Compound & Symmetry & System & Functional & Remark & Result & experimental value \\
\hline
LaLuCo2Si2 & Imma & - & DFT (PBEsol) & doubtful & c 14.28 Å & - \\
famatinite Cu3SbS4 & I-42m & +2% uniaxial strain along [100] & r2SCAN meta-GGA & - & c 10.66 Å; theoretical density 4.702 g/cm³; average nearest-neighbor distance 2.310 Å; minimum first-shell coordination distance d$_{min}$ of Cu 2.289 Å; longest Cu bond length in the first coordination shell 2.301 Å; avg. transverse strain ε$_T$ -0.774 % & unstrained Cu3SbS4 (famatinite, I-42m): density = 4.687 g/cm³ (298 K, mineral, pycnometric); unstrained Cu3SbS4 (famatinite, tetragonal, I-42m): a = 5.384, c = 10.77 Å \\
cristobalite-type AlPO$_4$ & I$\bar{4}$ & under uniaxial strain of +1.5% in the [100] direction & HSE06 hybrid DFT & - & c 7.370 Å; theoretical density 2.077 g/cm³; avg. transverse strain ε$_T$ 0.109 % & unstrained AlPO4 (phase not stated): density = 2.56 g/cm³ (296 K) \\
Cs$_2$SnCl$_2$I$_2$ & I4/mmm & ε$_{biax}$ = +0.8% in the (100) plane & HSE06 hybrid DFT & - & c 19.49 Å; theoretical density 3.784 g/cm³; average nearest-neighbor distance 3.205 Å; minimum first-shell coordination distance d$_{min}$ of Sn 2.810 Å; longest Sn bond length in the first coordination shell 2.841 Å; strain perpendicular to the (100) plane -0.311 % & unstrained Cs2SnCl2I2 (I4/mmm): a = 5.59, c = 18.898 Å \\
BaYAuTe3 & P21/m & - & DFT (PBEsol) & doubtful & c 9.971 Å & - \\
Sc2TeS & R3m & +1% biaxial strain in the (11-20) plane & r2SCAN meta-GGA & - & c 20.37 Å; theoretical density 4.841 g/cm³; average nearest-neighbor distance 2.682 Å; minimum first-shell coordination distance d$_{min}$ of S 2.571 Å; longest S bond length in the first coordination shell 2.649 Å; strain perpendicular to the (11$\bar{2}$0) plane -0.620 % & - \\
ZrTe & P$\bar{6}$m2 & ε$_{biax}$ = +2.4% in the (10$\bar{1}$0) plane & r2SCAN meta-GGA & - & c 3.962 Å; theoretical density 7.301 g/cm³; average nearest-neighbor distance 2.944 Å; minimum first-shell coordination distance d$_{min}$ of Te 2.944 Å; longest Te bond length in the first coordination shell 2.969 Å; strain perpendicular to the (10$\bar{1}$0) plane -2.208 % & unstrained ZrTe (P-6m2): a = 3.763, c = 3.862 Å (diffraction) \\
CsRb$_2$KS$_2$ & P$\bar{4}$m2 & under uniaxial strain of +3.6% in the [100] direction & r2SCAN meta-GGA & - & c 7.741 Å; theoretical density 2.824 g/cm³; average nearest-neighbor distance 3.327 Å; minimum first-shell coordination distance d$_{min}$ of K 3.269 Å; longest K bond length in the first coordination shell 3.389 Å; avg. transverse strain ε$_T$ -1.161 % & - \\
Tl$_2$O$_6$BrCl & R3m & - & r2SCAN meta-GGA & doubtful: two programs disagree under PBEsol & c 16.34 Å & - \\
Ga & R$\bar{3}$m & under 3 GPa pressure & r2SCAN meta-GGA & doubtful: two programs disagree under PBEsol & c 18.10 Å & - \\
HfGeSe4 & I41/a & +1.2% uniaxial strain along [100] & r2SCAN meta-GGA & - & c 13.91 Å; theoretical density 6.841 g/cm³; average nearest-neighbor distance 2.485 Å; minimum first-shell coordination distance d$_{min}$ of Hf 2.711 Å; longest Hf bond length in the first coordination shell 2.901 Å; avg. transverse strain ε$_T$ -0.359 % & - \\
rhombohedral Al4C3 & R-3m & +3% uniaxial strain along [11-20] & r2SCAN meta-GGA & - & c 24.85 Å; theoretical density 2.938 g/cm³; average nearest-neighbor distance 1.959 Å; minimum first-shell coordination distance d$_{min}$ of Al 1.913 Å; longest Al bond length in the first coordination shell 2.210 Å; avg. transverse strain ε$_T$ -0.621 % & unstrained Al4C3 (D7_1 type, R-3m): a = 3.33, c = 24.98 Å; unstrained Al4C3 (hexagonal, R-3m): density = 2.99 g/cm³ \\
O & Cmcm & under 1.5 GPa pressure & r2SCAN+D3(BJ) & - & c 2.982 Å; theoretical density 2.484 g/cm³ & O2 (solid) at ambient pressure: density = 1.33 g/cm³ (55 K, from structural data) \\
ZnMoN$_2$ & P6$_3$/mmc & ε$_{biax}$ = +1.5% in the (10$\bar{1}$0) plane & HSE06 hybrid DFT & - & c 10.85 Å; theoretical density 7.968 g/cm³; average nearest-neighbor distance 2.113 Å; minimum first-shell coordination distance d$_{min}$ of Zn 2.173 Å; longest Zn bond length in the first coordination shell 2.217 Å; strain perpendicular to the (10$\bar{1}$0) plane -0.869 % & - \\
HYSe$_2$ & R3m & - & r2SCAN meta-GGA & doubtful & c 22.68 Å & - \\
wurtzite ZnO & - & ε$_{biax}$ = -1.5% in the (10$\bar{1}$0) plane & r2SCAN meta-GGA & - & c 5.133 Å; theoretical density 5.796 g/cm³; average nearest-neighbor distance 1.962 Å; minimum first-shell coordination distance d$_{min}$ of Zn 1.962 Å; longest Zn bond length in the first coordination shell 1.972 Å; strain perpendicular to the (10$\bar{1}$0) plane 1.746 % & ZnO (P63mc): c = 5.207 Å (undoped); unstrained ZnO (zincite, P63mc): density = 5.66 g/cm³ (293 K) \\
beta-MoSi$_2$ & P6$_2$22 & ε$_{biax}$ = -1.2% in the (10$\bar{1}$0) plane & r2SCAN meta-GGA & - & c 6.498 Å; theoretical density 6.448 g/cm³; average nearest-neighbor distance 2.527 Å; minimum first-shell coordination distance d$_{min}$ of Si 2.521 Å; longest Si bond length in the first coordination shell 2.689 Å; strain perpendicular to the (10$\bar{1}$0) plane 0.598 % & unstrained MoSi2 (C40, hexagonal, P6222): density = 6.29 g/cm³ (X-ray); unstrained MoSi2 (CrSi2 type, hexagonal, P6222): a = 4.596, c = 6.55 Å (300 K) \\
SrAg6F8 & R-3 & -1.5% uniaxial strain along [1-100] & DFT (PBEsol) & - & c 9.463 Å; theoretical density 6.446 g/cm³; average nearest-neighbor distance 2.252 Å; minimum first-shell coordination distance d$_{min}$ of F 2.229 Å; longest F bond length in the first coordination shell 2.816 Å; avg. transverse strain ε$_T$ 0.643 % & - \\
K$_2$LiAs & R3m & - & DFT (PBEsol) & doubtful & c 17.73 Å & - \\
CaMgSe2 & P4/mmm & -0.5% biaxial strain in the (100) plane & r2SCAN meta-GGA & - & c 5.708 Å; theoretical density 3.945 g/cm³; average nearest-neighbor distance 2.854 Å; minimum first-shell coordination distance d$_{min}$ of Ca 2.854 Å; longest Ca bond length in the first coordination shell 2.863 Å; strain perpendicular to the (100) plane 0.295 % & - \\
NOClF$_4$ & I4cm & - & r2SCAN+D3(BJ) & doubtful & c 10.74 Å & - \\
Mg$_3$Hf$_3$NiPd$_5$ & Cmm2 & under 16 GPa pressure & r2SCAN meta-GGA & doubtful: two programs disagree under PBEsol & c 6.423 Å & - \\
ZnGa$_2$SiAs$_4$ & I$\bar{4}$2m & ε$_{biax}$ = +1% in the (100) plane & HSE06 hybrid DFT & - & c 11.26 Å; theoretical density 4.901 g/cm³; average nearest-neighbor distance 2.412 Å; minimum first-shell coordination distance d$_{min}$ of Si 2.376 Å; longest Si bond length in the first coordination shell 2.376 Å; strain perpendicular to the (100) plane -0.863 % & - \\
CsIF$_2$ & P6$_3$/mmc & - & HSE06 hybrid DFT & doubtful: two programs disagree under PBEsol & c 12.86 Å & - \\